First-principles data

## orthorhombic iron antimonate in #65
r2SCAN+U results
shear modulus: 103 GPa
Young's modulus: 265 GPa

## antifluorite potassium oxide
r²SCAN results
electronic permittivity by r2SCAN: 2.93

## monoclinic Cr2H5 in #15
r²SCAN results
formation energy: 0.1 eV per atom

## tetragonal Nb2CN in #121
r²SCAN results
magnetic moment: 0.0 μB per atom

## Mn5P2Se2 in P-3m1
r2SCAN+rVV10 results
volume: 18 Å³ per atom

## tetragonal Pb2ZnTiO5 in #107
vdW-DF-cx results
density: 7.50 g/cm³

## cubic LaGdRu6C2 in #225
r²SCAN results
density: 10.53 g/cm³
cohesive energy: 6.20 eV/atom
states at Fermi level: 0.48 per eV per atom

## rhombohedral Li3Hf4As5 in #166, non-spin-polarized
r²SCAN results
formation energy: -1.0 eV per atom

## orthorhombic potassium tetrabromomercurate in #55
r2SCAN+rVV10 results
bulk modulus: 20 GPa

## monoclinic Lu2Mn13O16 in #12
r2SCAN+U results
formation energy: -2.2 eV per atom

## orthorhombic Nb5AuBeSi in #69
r²SCAN results
theoretical band gap: 0.0 eV

## Sr2CoIrO6 in P-1
r2SCAN+U results
magnetic moment: 0.0 μB per atom

## cubic Li3Pd in #225
GGA-PBE results
density: 3.59 g/cm³
energy above competing phases: -1 meV/atom
cohesive energy: 2.44 eV/atom
states at Fermi level: 0.27 per eV per atom

## tetragonal BaSrI4 in #123
HSE results
theoretical least direct gap: 3.96 eV

## hexagonal Hf2Re3Pt in #194
r²SCAN results
volume: 17 Å³ per atom

## cubic Cs2BiCl6 in #225
r2SCAN+rVV10 results
volume: 31 Å³ per atom

## triclinic NiMn2FeO6 in #1
r²SCAN results
largest atomic moment: 3.65 μB
magnetisation: 0.00 T
lead of parallel spins over the best other order: -181 meV per magnetic atom

## cubic Hf3Ni4Sb4 in #215
r²SCAN results
theoretical band gap: 0.8 eV

## tetragonal potassium perbromate in #88
r²SCAN results
theoretical band gap: 4.2 eV

## trigonal Li3Sc2Zr2S8 in #164, anion: S
r²SCAN results
energy of hydrolysis to H2S: -1.37 eV per H₂O

## Rb3WTe4 in Cmcm
r2SCAN+rVV10 results
magnetic moment: 0.1 μB per atom

## orthorhombic chromium sulfide bromide in #59, start: HSE06
G₀W₀@HSE06 results
band gap by G0W0 from HSE06: 2.57 eV
least direct gap within one spin by G0W0 from HSE06: 2.60 eV
splitting of the conduction edge between the spins by G0W0 from HSE06: 0.95 eV
splitting of the valence edge between the spins by G0W0 from HSE06: 0.25 eV
measured: optical gap 1.34 eV (295 K, exciton resonance from polarised reflectance)

## orthorhombic CaLaReO6 in #41
r²SCAN results
formation energy: -2.7 eV per atom

## CaLa3V4O12 in Pm
r²SCAN results
magnetic moment: 0.0 μB per atom

## tetragonal PdSnF6 in #87, transition: Néel
r2SCAN linear response results
Curie-Weiss temperature by linear response: -94 K
magnon bandwidth by linear response: 22 meV
magnon speed by linear response: 13.5 km/s

## cubic Sm3InN in #221
r²SCAN results
formation energy: -1.1 eV per atom

## trigonal LiCdVF6 in #163
r2SCAN+U results
remark: the magnetic order is undecided
largest atomic moment: 1.54 μB
magnetisation: 0.21 T
lead of parallel spins over the best other order: 0.0 meV per magnetic atom

## pyrite-type nickel disulfide in #205
r2SCAN+rVV10 results
volume: 15 Å³ per atom
measured: volume 15.32 Å³/atom (295 K, diffraction)

## tetragonal LiMn3P2 in #115
r²SCAN results
remark: the magnetic order is undecided
largest atomic moment: 3.81 μB
magnetisation: 0.00 T
size of the spin polarisation at Fermi level: 0.0 %
lead of parallel spins over the best other order: -289 meV per magnetic atom

## cubic UTc2Ga in #225
GGA-PBE results
volume: 17 Å³ per atom

## OsF5 in C2221
r2SCAN+rVV10 results
formation energy: -1.9 eV per atom

## rhombohedral Na2AgCl3 in #166
the learned potential PET-MAD, at its own relaxed structure and not DFT's results
volume, as a learned potential alone relaxes it: 21.92 Å³ per atom
formation energy, as a learned potential alone relaxes it: -1.595 eV per atom
energy above rivals, as a learned potential alone relaxes it: 25 meV per atom